Simulation summary

Within MACE-MPA-0 (machine-learned potential), lanthanum niobate (LaNbO$_{4}$) (I4$_{1}$/amd) is found to have an elastic constant C44 of 22.58 GPa, a Poisson's ratio (Hill average) of 0.360, a longitudinal speed of sound in a polycrystal of 5.445 km/s, a transverse speed of sound in a polycrystal of 2.544 km/s and an elastic Debye temperature of 332.0 K.
Co7Al (Fm-3m) was studied in v2-sregTM, where its magnetic moment equals 1.35 μB/atom.
Within HSE06, Ti5Cu6Al (Immm) (-0.8% biaxial strain in the (010) plane) is found to have a calculated band gap of 0.00 eV.
Within r2SCAN, Zr$_{2}$IrCo (R$\bar{3}$m) is found to have a density of states within about 0.4 eV of the Fermi level of 0.490 states/eV per atom and a largest spin moment on one atom of 1.603 μB.
Within r2SCAN, NaAlTe$_{2}$ (I$\bar{4}$2d) is found to have an elastic constant C13 of 21.88 GPa, an elastic constant C33 of 21.11 GPa, an elastic constant C44 of 13.88 GPa, a Poisson's ratio (Hill average) of 0.353, a longitudinal speed of sound in a polycrystal of 3.048 km/s and a transverse speed of sound in a polycrystal of 1.453 km/s.
VPd$_{5}$ (Cmmm) ((100) in-plane biaxial strain of -0.8%) was studied in r2SCAN, where its lattice constant a equals 3.924 Å, its lattice constant b equals 11.56 Å, its lattice constant c equals 3.868 Å, its density equals 11.03 g/cm³, its mean distance to the nearest neighbour equals 2.697 Å and its shortest distance from V to its first shell of neighbours equals 2.704 Å.
Within PBEsol, Ag$_{5}$Cu$_{2}$Au (Amm2) is found to have a formation energy of 0.04 eV/atom.
In$_{3}$PAs$_{2}$ (P4/mmm) was studied in HSE06, where its formation energy equals 0.26 eV/atom.
elpasolite Cs$_{2}$NaYbCl$_{6}$ was studied in r2SCAN, where its volume equals 30.2 Å³/atom.
Rb$_{3}$SeO$_{4}$F (I4/mcm) was studied in SevenNet-0 (machine-learned potential), where its shear modulus (Hill average) equals 12.70 GPa, its Young's modulus (Hill average) equals 32.29 GPa, its elastic constant C11 equals 35.40 GPa, its elastic constant C12 equals 14.16 GPa, its elastic constant C13 equals 18.27 GPa and its elastic constant C33 equals 41.47 GPa.
Within PBEsol, Cr$_{2}$TiTa$_{2}$C$_{5}$ (R3m) is found to have a volume of 9.8 Å³/atom.
Within GAM, BaCu$_{2}$O$_{3}$ (Cmmm) is found to have a calculated band gap of 0.00 eV.
Experimentally, CoSi (cubic, P213) has a density of 6.6 g/cm³. Within r2SCAN, cobalt monosilicide (CoSi) (C2/m) is found to have a density of 6.269 g/cm³, a mean distance to the nearest neighbour of 2.307 Å, a lattice constant a of 10.87 Å, a lattice constant b of 3.635 Å, a lattice constant c of 4.763 Å and a β of the conventional cell of 101.6 °.
Within SevenNet-l3i5 (machine-learned potential), Ba2Cu2CoO2Se2 (I4/mmm) is found to have a lowest optical phonon at the zone centre (negative if imaginary) of -126.3 cm⁻¹.
Rb$_{2}$SrCdAs$_{2}$ (P$\bar{4}$m2) was studied in r2SCAN, where its volume equals 33.7 Å³/atom.
Within r2SCAN+D3(BJ), WMo2TiSe8 (P3m1) (+3.6% uniaxial strain along [11-20]) is found to have a volume of 21.2 Å³/atom.
Within r2SCAN, TaVIr$_{2}$ (I4/mmm) is found to have a density of 17.22 g/cm³ and a mean distance to the nearest neighbour of 2.736 Å.
Sc2TiC2 (C2/m) was studied in r2SCAN, where its mean distance from the Ti site to its 3 nearest neighbours equals 2.079 Å.
Experimentally, RhGe (Pnma) has a formation enthalpy of -110 kJ/mol (by direct synthesis calorimetry). Within r2SCAN+rVV10, rhodium germanide (RhGe) (F$\bar{4}$3m) (remark: doubtful: it includes the strain energy of another functional's geometry) is found to have a formation energy of 0.01 eV/atom.
Within SevenNet-0 (machine-learned potential), Cu$_{2}$HgTiS$_{2}$Se$_{2}$ (Fmm2) (remark: without LO-TO splitting) is found to have a highest zone-center phonon of 378 cm-1.
CeFeGe$_{2}$ (Cmcm) (using the CeFeSi$_{2}$ cell parameters) was studied in LDA, where its density of states within about 0.2 eV of the Fermi level equals 1.107 states/eV per atom.
MoZrCSi (R3m) (at 3 GPa) was studied in r2SCAN, where its density of states within about 0.2 eV of the Fermi level equals 0.300 states/eV per atom and its mean Fermi velocity equals 2.986 10⁵ m/s.
Mo$_{2}$Re$_{2}$SSe$_{7}$ (Cm) (-1.6% axial strain in the [001] direction) was studied in rev-vdW-DF2, where its density of states within about 0.4 eV of the Fermi level equals 0.200 states/eV per atom, its energy relative to the unstrained cell equals 2.398 meV/atom and its uniaxial stress, positive in tension equals -2.276 GPa.
Ti3GaN2 (P63/mmc) was studied in r2SCAN, where its density of states within about 0.4 eV of the Fermi level equals 0.469 states/eV per atom.
FePd$_{3}$Ni$_{4}$ (Immm) was studied in PBEsol, where its magnetic moment equals 0.85 μB/atom.
Ni2PtCu4Al3 (P3m1) was studied in PET-OMat-S (machine-learned potential), where its volume equals 14.2 Å³/atom.
BaAuP (P-6m2) (+1% uniaxial strain along [0001]) was studied in r2SCAN, where its mean transverse strain equals -0.202 %.
Ag$_{5}$Co$_{2}$S$_{4}$Br (Imm2) was studied in HSE06, where its largest spin moment on one atom equals 2.303 μB.
Within LDA, a sheet of Pb2SSe (-1.6% biaxial strain in its plane) (remark: doubtful) is found to have an electron effective mass of 0.12 m_e.
Within PBEsol, Na$_{2}$LiAu$_{3}$C$_{6}$ (R32) is found to have a hole mass (harmonic mean over directions) of 0.916 m_e and a median energy of the optical transitions of 4.603 eV.
Experimentally, unstrained CaSO4 (Cmcm) has a highest zone-centre phonon of 1160 cm⁻¹ (Raman). Within PBEsol, CaSO4 (I41/a) (on the lattice of CaSeO4) (remark: without LO-TO splitting) is found to have a highest zone-center phonon of 1051 cm-1.
Mg$_{2}$Ag$_{3}$PdAl$_{4}$ (P1) (+2.4% axial strain in the [100] direction) was studied in SCAN, where its density of states within about 0.2 eV of the Fermi level equals 0.283 states/eV per atom.